r²SCAN gives LaCrO3 (space group R-3c) a net magnetic moment of 0.00 μB per atom.

r²SCAN gives NaSrV2F11 (space group I4/m) a net magnetic moment of 0.13 μB per atom.

GGA-PBEsol gives K2OsCl4Br2 (space group Imm2) a net magnetic moment of 0.22 μB per atom.

SCAN predicts that TaRuBa₂O₆ (space group P4/mmm) (under biaxial strain of +2% in the (001) plane) has a net magnetic moment of 0.00 μB per atom.

GGA-PBEsol gives Fe4RhCo3 (space group P4/mmm) (-1.2% biaxial strain in the (001) plane) a net magnetic moment of 2.17 μB per atom.

LDA gives DyY (space group P-6m2) (+1.6% uniaxial strain along [0001]) a net magnetic moment of 2.32 μB per atom.

r²SCAN predicts that CrNaSe₂ (space group R3̄m) (+3% biaxial strain parallel to (0001), zero out-of-plane strain) has a net magnetic moment of 0.75 μB per atom. As measured, unstrained CrNaSe2 (R-3m) has a saturation moment per atom of 0.75 μB (single crystal, in a saturating field, 2 K, SQUID magnetometry).

HSE06 gives TiNi₄SiO₈ (space group F4̄3m) (under uniaxial strain of +1.6% in the [001] direction) a net magnetic moment of 0.57 μB per atom.

HSE06 predicts that W2TiVO8 (space group Immm) (+1.2% biaxial strain in the (001) plane) (remark: not the ground state) has a net magnetic moment of 0.25 μB per atom.

rev-vdW-DF2 gives WVSSe₃ (space group P3m1) (constrained to the NbWSSe₃ lattice) a net magnetic moment of 0.13 μB per atom.

r²SCAN predicts that a sheet of NiClI (+1% biaxial strain in its plane) has a net magnetic moment of 0.67 μB per atom.

GGA-PBEsol gives BaMoP2O8 (space group P-3m1) a net magnetic moment of 0.17 μB per atom.

WC gives CuCdO₂ (space group R3m) (under uniaxial strain of +1% in the [0001] direction, other dimensions fixed) a net magnetic moment of 0.00 μB per atom.

r²SCAN predicts that η-Fe₅Si₃ has a net magnetic moment of 1.10 μB per atom. In experiments on it, the saturation moment per atom is 0.606 μB (D8_8 (Mn5Si3 type), 0 K).

GGA-PBEsol predicts that GaFe₃Mn₃Ge (space group P4mm) (under biaxial strain of +0.75% in the (001) plane) has a net magnetic moment of 1.50 μB per atom.

HSE06 predicts that SnMnSe₃ (space group R3) has a net magnetic moment of 0.76 μB per atom.